Calculations on the (1 0 0) facet of Mg₂SnO₄ (magnesium orthostannate) (space group Pbam, orthorhombic) (t_film = 7.8 Å) with PBE+D3 yield an electron affinity of 4.85 eV.
With PBE0@PBE, we obtain for a (001) film of ZrGeO4 (about 10 Å thick, with Se for the outermost O) a calculated band gap of 2.00 eV.
Calculations on pyrite-type magnesium ditelluride with r²SCAN yield a volume of 29.6 Å³ per atom. Measurements on it find a volume of 28.89 Å³/atom (diffraction).
Calculations on a sheet of rhombohedral CrCl3 (space group R-3) (2 layers) with LDA yield an electron affinity of 5.00 eV.
With PBE+D3(BJ), we obtain for a sheet of CaCdBr4 (space group P2/m) (1 layer) an ionization potential of 7.38 eV.
With GGA-PBE, we obtain for the (11-20) surface of InGaSbAs (space group R3m) (8.8 Å film) a mean distance to the nearest neighbour of 2.604 Å, a distance between the film's outermost nuclei of 7.749 Å and a shortest distance between two atoms of 2.503 Å.
With LAK, we obtain for the (0 0 1) facet of FeAsS (iron arsenic sulfide) (space group P2₁/c, monoclinic) (t_film = 8.0 Å) (remark: doubtful) a work function of 4.90 eV.
With HSEsol, we obtain for a 2D slab of MoO₂Br₂ (molybdenum dibromide dioxide) an electron affinity of 5.48 eV.